Calculated properties

Q: What does PBE give for the (11-20) surface of A-type Y2O3 (7.3 Å film)?
A: The ionization energy is 4.33 eV.

Task: estimate the PBE result for the (010) surface of Ca2GaSn (Amm2, orthorhombic) (4.5 Å film) (remark: doubtful: it includes the strain energy of another functional's geometry).
Answer: E_surf 0.76 J m⁻²

Q: What does PBE give for the (0001) surface of SnO2 (P3_221, trigonal) (10.6 Å film)?
A: The E_surf is 0.47 J m⁻².

Task: estimate the HSE06 result for a (0001) film of Lu2O3 (about 12 Å thick, with S for the outermost O).
Answer: calculated bandgap 3.31 eV

Q: What does r2SCAN give for Zr3Si3N8 (R3, rhombohedral)?
A: The mean electronic dielectric constant ε_∞ is 6.482, the long-wavelength refractive index n_∞ averaged over polarisation directions is 2.546 and the birefringence Δn (n_e − n_o) is -0.053.

Q: What does LDA give for CuAl4 (Immm)?
A: The mean atomic volume is 14.5 A^3/atom.

Q: What does MACE-MPA-0+D3(BJ) (machine-learned potential) give for the (010) surface of monoclinic HfO2 (P2_1/c, monoclinic) (7.7 Å film)?
A: The E_surf is 2.83 J m⁻².

Q: What does LDA give for epsilon-InSe (P-6m2)?
A: The E_f is -0.50 eV per atom.
As measured, InSe (R3m) has a formation enthalpy of -118 kJ/mol, or -0.611 eV per atom (at 298 K).

Task: estimate the PBE+D3(BJ) result for ScSbSeTe2 (R3m, rhombohedral).
Answer: lattice parameter along the a axis 4.078 Å, lattice parameter c 29.31 Å, theoretical density 5.913 g/cc, average nearest-neighbor distance 2.838 Å and average layer spacing d_avg 9.770 Å

Task: estimate the optB88-vdW result for a sheet of AlCl3 (C2/m, monoclinic) (3 layers).
Answer: ionization energy 8.05 eV

Task: estimate the LDA result for the (11-20) surface of CoAg (P-6m2, hexagonal) (6.7 Å film).
Answer: magnetic moment 0.83 μ_B/atom

Q: What does PBE give for a neutral Se antisite on the Te site in a sheet of PbSnSe2Te (35-atom cell, from the pure elements)?
A: The E_form is -0.44 eV.